First-principles data

Ag2AlH5 in P4/mmm was studied in mBEEF, where its mean atomic volume equals 11.5 Å³/atom.
Within rVV10, C10H8BrN3O2 in P21/m is found to have a computed electronic band gap of 2.17 eV.
Within LDA, intermetallic MnGa₄ in No. 229 (+1% biaxial strain in the (110) plane) (remark: not the ground state) is found to have a density of states within about 0.2 eV of the Fermi energy of 0.591 states/eV per atom, a spin polarization near the Fermi level of 19.56 %, a maximum site-projected spin moment of 0.266 μB, an E_strained − E_unstrained of 2.385 meV atom⁻¹ and a half-trace of the in-plane stress tensor (compression negative) of 2.340 GPa. In experiments on unstrained MnGa4 (cubic PtHg4 type, Im-3m), the ordered moment is 0.8 μB (for Mn, 1.5 K, neutron powder diffraction).
Nb₂SiC in No. 194 (+2% biaxial strain in the (0001) plane, other dimensions held) was studied in PET-OMAD-S (machine-learned potential), where its E_strained − E_unstrained equals 13.82 meV atom⁻¹ and its half-trace of the in-plane stress tensor (compression negative) equals 7.787 GPa.
Within r2SCAN, ZrAl3-type Pd₃In in No. 139 (-0.5% biaxial strain in the (001) plane) is found to have a mean atomic volume of 16.0 Å³/atom.
Within WC, D022 niobium trialuminide is found to have a computed electronic band gap of 0.00 eV. As measured, NbAl3 (phase not stated) has a band gap of 0 eV (metallic, no gap).
Within PET-OMat-S+D3(BJ) (machine-learned potential), ordered Rb₀.₈K₀.₂I in No. 71 is found to have a formation energy per atom of -1.75 eV atom⁻¹.
Within HSE06+D3, Zr4N4BrClI2 in Fmm2 is found to have a computed electronic band gap of 2.30 eV.
W₃Se₃S₂Te in No. 8 was studied in HSE06+D3(BJ), where its computed electronic band gap equals 1.26 eV.
Within MACE-MPA-0 (machine-learned potential), potassium silver gold selenide (K₂AgAuSe₂) in No. 187 is found to have a C44 of 9.56 GPa, a ν (Hill average) of 0.296, a polycrystalline longitudinal sound velocity of 3.007 km s⁻¹, a polycrystalline transverse sound velocity of 1.618 km s⁻¹ and a θD^el of 175.4 K.
titanium cobalt silicide (TiCoSi) in No. 62 (-2.4% biaxial strain in the (001) plane, other dimensions held) was studied in PBEsol, where its density of states within about 0.4 eV of the Fermi energy equals 0.747 states/eV per atom, its E_strained − E_unstrained equals 21.75 meV atom⁻¹ and its half-trace of the in-plane stress tensor (compression negative) equals -11.81 GPa.
CdGa4As4Se in Cm was studied in HSE06, where its average distance from the As site to its 4 nearest neighbors equals 2.477 angstrom.
thallium lithium bismuth chloride (TlLi₂BiCl₆) in No. 148 (at 1 GPa) was studied in PBEsol, where its mean atomic volume equals 26.8 Å³/atom.
Within r2SCAN, titanium vanadium oxide (Ti₃VO₈) in No. 71 is found to have a mass density of 4.356 g/cc, a mean distance to the closest neighbouring atom of 1.932 angstrom, a lattice parameter a of 5.908 angstrom, a unit-cell parameter b of 6.436 angstrom, a unit-cell edge length c of 6.468 angstrom and an average distance from the V site to its 6 nearest neighbors of 1.938 angstrom.
Within r2SCAN, BaCuTeO₆ in No. 149 is found to have a formation energy per atom of -1.44 eV atom⁻¹.
Within r2SCAN, intermetallic Pd₄Ag₅ in No. 71 (-3% biaxial strain in the (100) plane) is found to have a mean atomic volume of 15.7 Å³/atom.
Within PBEsol, Ge₃Se₄ in No. 55 is found to have a density of states within about 0.4 eV of the Fermi energy of 0.397 states/eV per atom.
Within HSE06+BSE, tristrontium aluminate in No. 139 is found to have a binding energy of the first direct exciton of 0.803 eV and a refractive index n at 589 nm with electron-hole interaction of 1.876. When Sr3Al2O6 (phase not stated) is measured, the refractive index is 1.728 (at 589 nm).
Cs₂Sc₂As₂O in No. 139 was studied in rev-vdW-DF2, where its formation energy per atom equals -1.58 eV atom⁻¹.
titanium tin niobium selenide (TiSn₂NbSe₈) in No. 156 (-3% biaxial strain in the (0001) plane, other dimensions held) was studied in r2SCAN+D3(BJ), where its density of states within about 0.4 eV of the Fermi energy equals 0.260 states/eV per atom, its E_strained − E_unstrained equals 22.02 meV atom⁻¹ and its half-trace of the in-plane stress tensor (compression negative) equals -5.195 GPa.
Within PBEsol, ordered Ge₀.₅Si₀.₅O₂ in No. 20 (+1.5% biaxial strain in the (010) plane) is found to have a mean atomic volume of 15.0 Å³/atom.
Ti₂Ru₄Ni₂Al₃Si in No. 107 (-3% biaxial strain in the (001) plane) was studied in PBEsol, where its mean atomic volume equals 12.5 Å³/atom.
A two-dimensional (2D) nanosheet of WReSeS₃ was studied in r2SCAN, where its density of states within about 0.2 eV of the Fermi energy equals 0.493 states/eV per atom.
intermetallic AgRu in No. 221 was studied in HSE06 (remark: doubtful: it includes the strain energy of another functional's geometry), where its formation energy per atom equals 1.08 eV atom⁻¹.